Simulation summary

Co3Mn [Pm-3m], (001) in-plane biaxial strain of +0.5% by MACE-MPA-0 (machine-learned potential) => E_strained − E_unstrained 0.278 meV per atom, mean biaxial stress (tension positive) 0.778 GPa
Li3Co2NiO6 [C2/m], (001) in-plane biaxial strain of +1.6% by PET-OMat-S (machine-learned potential) => E_strained − E_unstrained 3.011 meV per atom, mean biaxial stress (tension positive) 3.623 GPa
GaBAsSb [Pmm2] by DFT-LDA => lowest q = 0 optical phonon frequency ν_opt (minus sign if imaginary) 74.07 cm-1
LiO4Br, nanosheet by HSE06 hybrid DFT => E_vac − E_CBM 4.2 eV
Ba2VNbO6 [P4/mmm] by DFT (PBE) => magnetic moment 0.2 μ_B/atom
HfTi2VS8 [P2] by AM05 => computed electronic band gap 0.0 eV
ZnP4 [P4_12_12], ε_[100] = -2.4%, uniaxial by DFT (PBEsol) => hole eff. mass (directional harmonic avg.) 0.559 m_0, E_strained − E_unstrained 2.975 meV per atom, σ (uniaxial, tension positive) -2.125 GPa
W2SSe2Te [P3m1], P3m1 atomic arrangement with 0% mixed pairs by DFT-LDA => computed electronic band gap 0.6 eV
Sn3Ge5 [Pm], (001) in-plane biaxial strain of +1% by DFT (PBE) => computed electronic band gap 0.0 eV
BaSrTi2O6 [Pmm2] by DFT (PBE) => computed direct gap Eg,dir 2.260 eV [experiment: BaSrTi2O6 (alloy, Pm-3m): smallest direct gap 3.96 eV (film, optical transmittance)]
NiMn [R-3m] by DFT (PBE) (remark: doubtful) => density of electronic states g(E) within roughly 0.2 eV on either side of the Fermi level 1.733 states/eV per atom, mean magnitude of the group velocity on the Fermi surface 2.661 10⁵ m/s
HfSiC2 [P6_3mc], P = 6 GPa by HSEsol => computed direct gap Eg,dir 1.753 eV